DFT results

- 2H delafossite CuCoO2: DFT (PBEsol) volume 9.7 Å^3/atom [measured: CuCoO2 (R-3m): volume 10.05 Å³/atom (diffraction)]